Calculated properties

Task: estimate the DFT (PBEsol) result for K2TeO3 (P-3) (remark: doubtful).
Answer: ne − no -0.065

Q: What does DFT (PBE) give for Sc2GaN3 (C2/m) (under uniaxial strain of -3% in the [100] direction, other dimensions fixed)?
A: The mh* (harmonic average over directions) is 0.537 m0, the strain energy is 13.56 meV per atom and the uniaxial normal stress (compression negative) is -13.21 GPa.

Task: estimate the DFT (PBE) result for FeGa2Se4 (I-42m).
Answer: formation energy from the elements -0.5 eV/atom

Task: estimate the SCAN result for La2ScV (Pmm2) (remark: doubtful: it includes the strain energy of another functional's geometry).
Answer: formation energy from the elements 0.4 eV/atom

Task: estimate the DFT (PBE) result for cubic NiO (-2.4% (001) biaxial strain) (remark: doubtful).
Answer: volume per atom 9 Å³ per atom
As measured, unstrained NiO (Fm-3m) has a volume of 9.08 Å³/atom (diffraction).

Task: estimate the GW (G0W0@PBE) result for baddeleyite TiO2.
Answer: computed band gap 3.6 eV
In experiments on TiO2 (TiO2(B)), the band gap is 3.0 eV (n-type).

Task: estimate the DFT (PBEsol) result for rock-salt LaS (Fm-3m).
Answer: volume per atom 25 Å³ per atom
When it is measured, the volume is 24.24 Å³/atom (diffraction).

Task: estimate the DFT (PBE) result for thortveitite-type In2Ge2O7 (+1.6% strain applied along the [100] axis).
Answer: CBM effective mass 0.23 m0

Task: estimate the DFT (PBEsol) result for CuSi4 (Ccce).
Answer: calculated density 4.088 g cm⁻³, nearest-neighbor distance averaged over all atoms 2.416 Å, length of lattice vector a 5.394 Å, lattice parameter b 9.861 Å, unit-cell parameter c 5.372 Å and average distance from the Cu site to its 8 nearest neighbors 2.419 Å

Q: What does DFT (PBEsol) give for PtAl (P-6m2)?
A: The wavenumber of the lowest-lying optical phonon at the Brillouin zone centre (negative if imaginary) is 196.2 cm⁻¹.

Task: estimate the DFT (PBE) result for B2 CoSi.
Answer: magnetic moment 0.3 Bohr magnetons per atom

Task: estimate the DFT (PBEsol) result for ZrMoCN (P-3m1) (-3% (0001) biaxial strain).
Answer: N(E) within ~0.2 eV of EF 0.552 states/eV per atom, strain energy 27.48 meV per atom and mean in-plane stress σ∥ (positive = tensile) -13.76 GPa

Task: estimate the PET-OMat-S (machine-learned potential) result for RuIr3O8 (Cmmm).
Answer: bulk elastic modulus 267 GPa

Q: What does PET-OMat-S (machine-learned potential) give for Sm3InN (Pm-3m) (-0.75% strain applied along the [001] axis)?
A: The volume per atom is 24 Å³ per atom.
Experiment gives unstrained Sm3InN (Pm-3m) a volume of 23.64 Å³/atom (diffraction).

Task: estimate the DFT (PBEsol) result for Sn2CO6 (C222) (remark: doubtful).
Answer: mh* (harmonic average over directions) 4.808 m0

Task: estimate the MS2 result for MoC2 (P6_222).
Answer: N(E) within ~0.2 eV of EF 0.352 states/eV per atom